Simulation summary

| Formula | Space group | System | Method | Remark | Result | experiment |
|---|---|---|---|---|---|---|
| Cs2 Hg3 I8 | Cm, #8 | - | BEEF-vdW | - | heat of formation -0.70 eV per atom | - |
| Cl5 K1 Pb2 | P21/c, #14 | - | r2SCAN | it relaxed far from the starting structure | heat of formation -1.63 eV per atom | - |
| Pd | Fm-3m, #225 | - | r2SCAN+D4 | - | a 3.902 Å | a = 3.891 Å |
| tetragonal CeC2 | I4/mmm, #139 | - | r2SCAN0 | - | atomic volume 16.3 Å³ per atom | volume 16.21 Å³/atom (diffraction) |
| rock-salt AgBr | Fm-3m, #225 | - | PBE+D3 | of the electrons alone, at long wavelengths | refractive index 2.48; Δn 0.000 | refractive index 2.2 (infrared) |
| anduoite (RuAs2) | - | - | HSE06 | - | atomic volume 16.5 Å³ per atom | volume 16.61 Å³/atom (diffraction) |
| monoclinic CrCl3 | - | - | PBE+U | - | atomic volume 27.2 Å³ per atom | CrCl3 (P3212): volume 22.60 Å³/atom (diffraction) |
| Gd1 Pt1 | Pnma, #62 | - | revPBE+D3 | - | heat of formation -1.16 eV per atom | formation enthalpy -218.6 kJ/mol (powder, direct synthesis calorimetry) |
| B2 NiAl | - | - | r2SCAN0 | - | atomic volume 11.5 Å³ per atom | volume 11.96 Å³/atom (diffraction) |
| magnetite (Fe3O4) | - | - | RPBE | - | atomic volume 10.9 Å³ per atom | volume 10.56 Å³/atom (diffraction) |
| rock-salt PbTe | Fm-3m | on the r2SCAN+rVV10 structure | LC-ωPBE | - | calculated bandgap 4.80 eV | band gap 0.19 eV (rock salt, 4 K, earlier experiment) |
| I1 Sb1 Te1 | C2/m, #12 | - | rVV10 | - | a 13.848 Å; b-axis lattice constant 4.327 Å; lattice parameter c 9.375 Å; unit cell parameter beta 127.94 deg | a = 13.698, b = 4.229, c = 9.191 Å (monoclinic, single crystal, single-crystal XRD, on the paper's own axes) |
| Nd2 Te3 | Pnma, #62 | - | AM05 | - | atomic volume 31.5 Å³ per atom | volume 31.72 Å³/atom (153 K, diffraction) |
| NbFeSb half-Heusler | - | - | B3LYP | - | magnetic moment 0.00 μB per atom | - |
| H4 Mg10 O18 Si3 | Pnn2, #34 | - | vdW-DF2 | - | compression modulus 132 GPa | H4 Mg10 O18 Si3 (superhydrous phase B, Pnnm): bulk modulus 132 GPa (300 K) |
| L12 Zr3Al | - | - | B3LYP | - | elastic stiffness c33 156 GPa; elastic stiffness c44 66.3 GPa; elastic stiffness c66 66.3 GPa | - |
| marcasite-type FeSe2 | Pnnm | - | revPBE+D3 | - | elastic stiffness c33 259 GPa; elastic stiffness c44 76.8 GPa; elastic stiffness c66 132 GPa | - |
| alpha-Bi2O2(SeO3) | Aem2 | - | r2SCAN+D3 | of the electrons alone, at long wavelengths | refractive index 2.18; Δn 0.124 | - |
| Y3Sc2Al3O12 garnet | - | - | r2SCAN+D4 | - | a 12.303 Å | a = 12.271 Å (garnet) |
| orthorhombic GdMnO3 | - | - | optB88-vdW | - | atomic volume 11.5 Å³ per atom | volume 11.59 Å³/atom (diffraction) |
| CdO | Fm-3m | - | MS2 | - | frequency of the q = 0 transverse optical mode 262 cm-1 | zone-centre TO phonon 270 cm⁻¹ (cubic) |
| Hg3 Se4 Tl2 | C2/c, #15 | - | revTPSS | - | heat of formation -0.26 eV per atom | - |
| wurtzite-derived BeSiN2 | - | - | HSE06+D3 | - | a 4.926 Å; b-axis lattice constant 5.683 Å; lattice parameter c 4.622 Å | a = 2.869, c = 4.668 Å (mean value; basic cell, superstructure ignored, on the paper's own axes) |
| α-NiS | P63/mmc, #194 | - | r2SCAN+D4 | - | compression modulus 118 GPa | bulk modulus 156 GPa (NiAs type, isothermal, powder XRD) |
| Heusler Ni2VSn | - | - | LDA | - | m_spin(V) 0.00 μB | - |
| elpasolite Cs2AgBiBr6 | - | - | vdW-DF2 | - | effective isotropic shear modulus μ 7.74 GPa; orientation-averaged Young's modulus 20.7 GPa; aggregate Poisson's ratio 0.335; elastic stiffness c11 35.1 GPa; elastic stiffness c12 13.7 GPa; elastic stiffness c13 13.7 GPa | Young's modulus 22.6 GPa, C11 44.52 GPa (single crystal, inelastic X-ray scattering), C12 17.63 GPa (single crystal, inelastic X-ray scattering) |
| Mg2Cu | Fddd | - | RPBE | - | heat of formation -0.11 eV per atom | formation enthalpy -6.95 kcal/mol (298 K) |
| B2 TlBr | - | - | HSE06 | - | elastic stiffness c33 37.5 GPa; elastic stiffness c44 5.8 GPa; elastic stiffness c66 5.8 GPa | C44 7.56 GPa (cubic, single crystal, 293 K) |
| B6P | R-3m | - | HSEsol | - | calculated minimum vertical gap between the valence and conduction bands 3.43 eV | - |
| F5 Mo1 | C2/m, #12 | - | LDA | - | atomic volume 12.8 Å³ per atom | volume 14.65 Å³/atom (diffraction) |
| monoclinic TaNi3 | - | - | optB86b-vdW | - | magnetic moment 0.00 μB per atom | - |
| Tl2SeO4 | Pnma | - | r2SCANh | - | heat of formation -0.90 eV per atom | formation enthalpy -151 kcal/mol, or -0.935 eV/atom (298 K) |